Calculated properties

formula & symmetry & case & experimental value & method & remark & calculated band gap [eV] \\
\hline
K$_3$NaBr$_4$ & Cmmm & - & - & PBEsol & - & 4.18 \\
orthorhombic nickel monogermanide & - & +2% uniaxial strain along [001], other dimensions held & - & HSE06 & - & 0.00 \\
SnZnCu$_2$S$_3$Se & P1 & +2% uniaxial strain along [010] & - & GW (G0W0@HSE06) & - & 0.99 \\
GaAuHf$_4$N$_2$ & P$\bar{6}$m2 & - & - & HISS+SOC & - & 0.00 \\
Pd$_2$LaLi$_2$ & Fmmm & - & - & optB88-vdW & - & 0.00 \\
stannite-type CZGSe & - & +1.8% shear strain between [001] and [100] & unstrained Cu2ZnGeSe4 (phase not stated): band gap 1.6 eV (direct) & CAM-B3LYP & - & 3.37 \\
Cr$_2$SrSb$_2$ & P$\bar{3}$m1 & - & - & HSE12s & - & 0.00 \\
Rb2Te & P4/nmm & - & Rb2Te (phase not stated): band gap 3.3 eV & r²SCAN & - & 2.10 \\
In2Sc3N5 & R3m & - & - & HSE06 & - & 2.45 \\
Al$_3$GaN$_4$ & P$\bar{4}$3m & +0.75% biaxial strain in the (001) plane & Al0.75Ga0.25N (alloy, wurtzite, P63mc): band gap 5.25 eV (film, 300 K, deep-UV photoluminescence) & GW (G0W0@r2SCAN) & - & 4.93 \\
BaMgAg2V2O8 & P-3 & +2.25% uniaxial strain along [1-100], other dimensions held & - & AM05 & - & 2.64 \\
Mg$_4$Te$_3$Se & P$\bar{4}$3m & - & - & GLLB-SC & - & 4.12 \\
Al$_4$Ga$_2$N$_5$As & Cm & - & - & LAK & - & 0.00 \\
La3As2Bi & P-3m1 & on the lattice of Y3As2Bi & - & HSE06 & - & 0.00 \\
MgHg3SeTe3 & R3m & - & - & HSE06 & - & 0.42 \\
Cd$_3$Hg$_2$S$_5$ & R3m & - & - & r2SCAN+D4 & - & 0.69 \\
YLaRu2Sn2 & P4mm & on the lattice of CaLaRu2Sn2 & - & r²SCAN & - & 0.00 \\
SrGeF6 & Fm-3m & - & - & HISS & - & 9.99 \\
CdAgLaSb$_2$ & P3m1 & - & - & HSEsol & - & 0.48 \\
Ti$_2$HfSi$_6$ & C222 & - & - & HSE06 & - & 0.00 \\
HgCd$_2$Se$_3$ & P$\bar{4}$m2 & - & - & PBEsol & - & 0.00 \\
AlPd$_2$Y & P6$_3$/mmc & at 9 GPa & - & MN12-SX & - & 0.00 \\
K$_5$RbP$_2$ & P3m1 & +1.5% biaxial strain in the (0001) plane, other dimensions held & - & HSE06 & - & 0.69 \\
NiTeO & P4/nmm & - & - & HSE06 & doubtful: it relaxed to a cell whose proportions differ from the given one's by over 8% & 0.00 \\
B$_2$PAs & P$\bar{4}$m2 & at 4 GPa & - & DD-RSH-CAM & - & 1.76 \\
In$_2$TeS$_4$ & C2/m & - & - & RS-DDH & - & 1.83 \\
LaHBrI & R3m & - & - & DD-PBE0 & - & 4.98 \\
Nb2MoAlC2 & P63mc & - & - & HSE06 & - & 0.00 \\
2H-tin(IV) sulfide & - & +2.25% shear strain between [0001] and [11-20] & unstrained SnS2 (CdI2 type, berndtite, P-3m1): band gap 2.2 eV & sX-LDA & - & 1.91 \\
rubidium hexabromotitanate(IV) (Rb$_2$TiBr$_6$) & I4/m & - & - & B1WC & - & 2.61 \\
AlSi & P2$_1$/m & - & - & HSE06 & - & 0.00 \\
RuMoNbC & P$\bar{6}$m2 & - & - & HSEsol & - & 0.00 \\